Calculations on cubic silver tungstate with rev-vdW-DF2 yield an a of 9.371 Å. As measured, it has a = 9.35 Å (powder).

Calculations on orpiment (arsenic trisulfide) with revPBE (remark: it relaxed far from the starting structure) yield a ΔH$_f$ of -0.12 eV/atom. When it is measured, the formation enthalpy is -85.8 kJ/mol (α, orpiment, 298.15 K).

Calculations on strontium (Fm$\bar{3}$m, No. 225) with BLYP yield a longitudinal sound speed of 2.72 km/s, a transverse sound velocity of 1.57 km/s and a Debye temperature of 127 K. In the lab, Sr (Fm-3m) shows a longitudinal speed of sound of 2760 m/s (fcc, 298 K), a transverse speed of sound of 1520 m/s and a Debye temperature of 148 K (fcc).

With r2SCANh, we obtain for brownmillerite-type Sr$_2$Co$_2$O$_5$ (Ima2, No. 46) (remark: in its own antiferromagnetic order) a magnetic moment per atom of 0.00 μ_B/atom.

With SCAN, we obtain for ZnB12O24H10 (P21/c) a ΔH$_f$ of -2.09 eV/atom.

With r2SCAN+rVV10, we obtain for ilmenite-type cobalt titanate a m$_{spin}$(Co) of 2.52 Bohr magnetons. Experiment gives it an ordered moment of 3.08 μB (for Co, at 1.5 K, by neutron diffraction, on a powder).

Calculations on infinite-layer LaNiO$_2$ with optB88-vdW yield a m$_{spin}$(Ni) of 0.65 Bohr magnetons.

Calculations on GdScS3 (Pnma) with r2SCAN yield a lattice parameter b of 9.523 Å. When it is measured, a = 7.036, b = 9.457, c = 6.383 Å (diffraction, on the paper's own axes).